Computed values

the tetragonal Ba₃V₂O₇(001) surface [I4/mmm] was studied in r2SCAN+U, where its Ead of CO on a metal(loid) cation equals -0.19 eV.
Within HSE06, trigonal Mg₂Mn₂Ta₂O₉ [P-3c1] is found to have a theoretical min. direct gap of 4.11 eV and a bandgap calculated with spin–orbit coupling (SOC) of 4.08 eV.
orthorhombic RbSn₃As₃ [Pnma] was studied in r2SCAN+rVV10, where its G equals 17 GPa and its Young's modulus (Y) equals 42 GPa.
Within B3LYP, Zn16CO15 [Cm] is found to have a mass density of 5.44 g/cm3 and an energy above the convex hull of competing phases of 141 meV atom⁻¹.
Within r2SCAN+rVV10, orthorhombic SrLuCuS₃ [Cmcm] is found to have a magnetic moment of 0.0 Bohr magnetons per atom.
monoclinic Mn₉Co₈NiAl₁₈ [C2/m] was studied in r2SCAN, where its magnetic moment equals 0.6 Bohr magnetons per atom.
the orthorhombic Sc₂Te₃(102) surface [Fddd] was studied in r2SCAN+rVV10, where its surface energy equals 0.6 J m⁻².
Measurements on BiInS3 (Pnma) find a band gap of 1.3 eV (film, 500 nm, optical absorption). BiInS3 [P21/m] was studied in HSE06, where its theoretical VBM–CBM gap equals 2.0 eV.